{"formula": "(001)-oriented tetragonal germanium(IV) oxide surface", "case": "7.2 Å thick film", "xc": "DFT (PBE)", "theoretical band gap [eV]": 0.63, "measured": "bulk GeO2 (rutile, P42/mnm): band gap 4.68 eV (10 K, optical absorption)"}
{"formula": "CoVLi₂P₂", "sg": "No. 115", "xc": "revPBE", "theoretical band gap [eV]": 0.00}